Calculated properties

Q: What does PBEsol give for Al3BNP3 in #8 (at 2 GPa)?
A: The mean atomic volume is 15 Å³/atom.

Q: What does r²SCAN+rVV10 give for Co2Al2PbSi in Imma?
A: The mean atomic volume is 15 Å³/atom.

Experimentally, Br (Cmce) at ambient pressure has a highest zone-centre phonon of 301 cm⁻¹ (Raman spectroscopy).
Task: estimate the SevenNet-0+D3(BJ) (machine-learned potential) result for bromine (Br) in #69 (at 2 GPa) (remark: doubtful: it relaxed to a cell whose proportions differ from the given one's by over 8%; without LO-TO splitting).
Answer: highest Γ-point phonon frequency 300 cm^-1

Q: What does PET-OMat-S (machine-learned potential) give for Ga2AlPSb2 in P3m1 (+2% biaxial strain in the (10-10) plane, other dimensions held) (remark: without LO-TO splitting)?
A: The highest Γ-point phonon frequency is 316 cm^-1.

Task: estimate the HISS result for Ti2GeC in #160 (remark: without LO-TO splitting).
Answer: highest Γ-point phonon frequency 664 cm^-1

Q: What does MACE-MPA-0 (machine-learned potential) give for Ca3SiO5 in P-43m?
A: The polycrystalline Poisson's ratio ν (Hill average) is 0.324, the isotropic aggregate V_P is 7.151 km/s, the v_t (polycrystal) is 3.652 km/s and the θ_D from the mean sound velocity is 505.5 K.

Q: What does PBEsol give for CuHg2AlS4 in #82?
A: The heat of formation is -0.5 eV/atom.

Q: What does HSE06 give for SnGe8Pb3 in #25 (at 1 GPa)?
A: The mean atomic volume is 28 Å³/atom.